How well do first-principles methods describe RbAlF4 (Pmmn)?

Volume. Calculations give 13.64 Å³/atom with PET-MAD-S 1.6 (machine-learned potential), 13.63 Å³/atom with DFT (r2SCAN) and 14.62 Å³/atom with DFT (PBE). Experiment gives 13.51 Å³/atom (diffraction) and 13.63 Å³/atom (diffraction).